When Sr$_2$RhIr$_3$Sb$_4$ in P-4m2, no. 115 is calculated with r²SCAN, the E$_{form}$ is -0.65 eV per atom.

We ran r²SCAN on FeRhIr2 in Pmm2 and found that its E$_{form}$ is -0.07 eV per atom.

When Rb$_2$InCrI$_6$ in I4/m, no. 87 is calculated with r²SCAN+U+rVV10, the E$_{form}$ is -1.00 eV per atom.

When RbTlThBr$_6$ in P-31c, no. 163 is calculated with r²SCAN+rVV10, the E$_{form}$ is -1.73 eV per atom.

When KAuZrSe$_3$ in P2$_1$/m, no. 11 is calculated with r²SCAN+rVV10, the E$_{form}$ is -1.21 eV per atom.

When K2CeI4Cl2 in C2/m is calculated with r²SCAN+rVV10, the E$_{form}$ is -1.75 eV per atom.

We ran r²SCAN on CeNi5 in P6/mmm and found that its E$_{form}$ is -0.30 eV per atom. When CeNi5 (P6/mmm) is measured, the formation enthalpy is -168 kJ/mol (by direct synthesis calorimetry).

We ran r²SCAN on Mg$_2$ZnF$_6$ in Pnnm, no. 58 and found that its E$_{form}$ is -3.38 eV per atom.

We ran r²SCAN on TiV$_4$Fe$_5$ in P4/mmm, no. 123 and found that its E$_{form}$ is -0.09 eV per atom.

We ran r²SCAN on Y$_2$ZnIn in Fm-3m, no. 225 and found that its E$_{form}$ is -0.50 eV per atom.

We ran r²SCAN on Pt$_3$Ge in Imma, no. 74 and found that its E$_{form}$ is -0.31 eV per atom.

When SrLaZnGa in F-43m, no. 216 is calculated with r²SCAN, the E$_{form}$ is -0.40 eV per atom.

We ran r²SCAN on LiScOS in P2$_1$/c, no. 14 and found that its E$_{form}$ is -2.59 eV per atom.

We ran r²SCAN on Nb$_{14}$WGa in P4/mmm, no. 123 and found that its E$_{form}$ is -0.04 eV per atom.

When YZr$_2$ in Cmcm, no. 63 is calculated with r²SCAN, the E$_{form}$ is 0.07 eV per atom.

We ran r²SCAN on BaAu$_2$Sn$_4$ in P4$_2$/mnm, no. 136 and found that its E$_{form}$ is -0.34 eV per atom.

We ran r²SCAN on BaRhAl11 in C2/m and found that its E$_{form}$ is -0.26 eV per atom.

When Rb$_2$SrF$_4$ in Pbca, no. 61 is calculated with r²SCAN, the E$_{form}$ is -3.41 eV per atom.

We ran r²SCAN on TiNi$_{12}$Sn$_3$ in P4/mmm, no. 123 and found that its E$_{form}$ is -0.21 eV per atom.

When Sr$_3$Ga$_3$Si in C2/m, no. 12 is calculated with r²SCAN, the E$_{form}$ is -0.46 eV per atom.

When Ti$_4$MoBi$_2$ in I4/mcm, no. 140 is calculated with r²SCAN, the E$_{form}$ is -0.15 eV per atom.

We ran r²SCAN on Er2NiSn6 in Cmmm and found that its E$_{form}$ is -0.46 eV per atom.

We ran r²SCAN on MoPd12Au3 in P4/mmm and found that its E$_{form}$ is -0.07 eV per atom.

When Y$_4$Ga$_2$Ge$_5$ in P2/m, no. 10 is calculated with r²SCAN, the E$_{form}$ is -0.78 eV per atom.

When Na$_3$Sc$_2$ZrS$_6$ in C2/m, no. 12 is calculated with r²SCAN, the E$_{form}$ is -1.91 eV per atom.

We ran r²SCAN+rVV10 on C$_{17}$H$_{15}$BrO$_4$ in P-1, no. 2 and found that its E$_{form}$ is -0.20 eV per atom.

We ran r²SCAN+rVV10 on C$_{18}$H$_{24}$N$_2$O$_4$ in P-1, no. 2 and found that its E$_{form}$ is -0.27 eV per atom.

We ran r²SCAN on AuSbF6 in Fm-3m and found that its E$_{form}$ is -1.93 eV per atom.

We ran r²SCAN+rVV10 on Sr2CaSnS4 in P2/m and found that its E$_{form}$ is -1.94 eV per atom.

We ran r²SCAN+U on Fr2NiF4 in I4/mmm and found that its E$_{form}$ is -2.65 eV per atom.

We ran r²SCAN+rVV10 on C$_8$H$_{14}$O$_6$ in P2$_1$, no. 4 and found that its E$_{form}$ is -0.53 eV per atom.

When Y$_2$Fe$_5$C$_4$ in Fmmm, no. 69 is calculated with r²SCAN, the E$_{form}$ is -0.03 eV per atom.